Computed values

Within PBE, orthorhombic GaSc2BN4 (Imm2) (remark: doubtful: it includes the strain energy of another functional's geometry) is found to have a ΔEf of -0.75 eV/atom.
trigonal Pb2GeSn (P3m1) was studied in revPBE (remark: doubtful: it includes the strain energy of another functional's geometry), where its ΔEf equals 0.25 eV/atom.
tetragonal RbCl3 (I4/mmm) was studied in PBEsol, where its ΔEf equals -0.65 eV/atom.
Within PBEsol, monoclinic Zn3HgCdTe5 (Cm) (Cm ordering, 67% unlike pairs) is found to have a ΔEf of -0.34 eV/atom.
monoclinic Al2GaInSe6 (Cm) was studied in MACE-MPA-0 (machine-learned potential), where its ΔEf equals -0.66 eV/atom.
Within LDA, rhombohedral PtO8ICl (R3) (remark: doubtful: it includes the strain energy of another functional's geometry) is found to have a ΔEf of -0.14 eV/atom.
trigonal GaBP2 (P3m1) was studied in LDA, where its ΔEf equals -0.13 eV/atom.
orthorhombic SnGeSe4 (Cmmm) was studied in PBEsol (remark: doubtful: it includes the strain energy of another functional's geometry), where its ΔEf equals -0.04 eV/atom.
CdHgS2 (P3m1) was studied in PBE+D3(BJ), where its ΔEf equals -0.47 eV/atom.
hexagonal GaN was studied in SCAN, where its ΔEf equals -0.57 eV/atom. Experiment gives it a formation enthalpy of -37.7 kcal/mol, or -0.817 eV/atom (standard heat of formation extracted from N2 equilibrium pressure curve, equilibrium N2 pressure).
Within PET-OMAD-S+D3(BJ) (machine-learned potential), monoclinic Zn2Cd2S3Se (Pm) is found to have a ΔEf of -0.67 eV/atom.
hexagonal Al3Hf2C4 (P63/mmc) was studied in r2SCAN, where its ΔEf equals -0.70 eV/atom.
tetragonal Al2CoRu (P4/mmm) was studied in PBE, where its ΔEf equals -0.62 eV/atom.
ZrTiS4 (P-6m2) was studied in rev-vdW-DF2, where its ΔEf equals -1.44 eV/atom.
CdHgSe2 (R3m) was studied in PET-OMat-S (machine-learned potential), where its ΔEf equals -0.41 eV/atom.
monoclinic AlGaNAs (Cm) (Cm ordering, 58% unlike pairs) was studied in PBEsol, where its ΔEf equals -0.50 eV/atom.
Within rSCAN, ZrTiSi2 (Pmmn) (remark: doubtful: it includes the strain energy of another functional's geometry) is found to have a ΔEf of -0.58 eV/atom.
Within vdW-DF-cx, MgNi2Si (P63/mmc) (remark: doubtful: it includes the strain energy of another functional's geometry) is found to have a ΔEf of -0.43 eV/atom.
Within WC, rhombohedral In3Pt2Mg (R3m) is found to have a ΔEf of -0.50 eV/atom.
B4N3P (Cm) was studied in PBEsol, where its ΔEf equals -0.66 eV/atom.
Within LDA, simple cubic BiBaO3 (remark: doubtful: it includes the strain energy of another functional's geometry) is found to have a ΔEf of -2.17 eV/atom.
Within PBE+U, ilmenite TiCoO3 is found to have a ΔEf of -2.63 eV/atom. Experiment gives it a formation enthalpy of -1208 kJ/mol (298 K, Kubaschewski's thermochemical tables).
Within r2SCAN, rhombohedral CdPbS2 (R-3m) (remark: doubtful: it includes the strain energy of another functional's geometry) is found to have a ΔEf of -0.69 eV/atom.
Within LDA, MnAuP (P-62m) (remark: doubtful: it includes the strain energy of another functional's geometry) is found to have a ΔEf of 0.27 eV/atom.
Within PET-OMat-S+D3(BJ) (machine-learned potential), monoclinic InBAlN3 (P21) is found to have a ΔEf of -0.81 eV/atom.
tetragonal Tl6Sb5Bi (P-4m2) was studied in optB88-vdW, where its ΔEf equals 0.20 eV/atom.
Within MACE-MPA-0 (machine-learned potential), cubic Mo3Nb (Pm-3m) is found to have a ΔEf of 0.40 eV/atom.
A two-dimensional (2D) nanosheet of SnVTe4 was studied in PET-OMat-S (machine-learned potential), where its ΔEf equals -0.20 eV/atom.
CsCl-type AgBr (Pm-3m) was studied in r2SCAN, where its ΔEf equals -0.37 eV/atom. Experimentally, AgBr (Fm-3m) has a formation enthalpy of -100.37 kJ/mol (298 K).
hexagonal Zn3Cs2N2O (P6/mmm) was studied in MACE-MPA-0+D3(BJ) (machine-learned potential), where its ΔEf equals -0.02 eV/atom.
Within PET-OMAD-S (machine-learned potential), triclinic MoW3 (P-1) is found to have a ΔEf of 0.00 eV/atom.
Within PBE+D4, rhombohedral Al2PAs (R3m) is found to have a ΔEf of -0.52 eV/atom.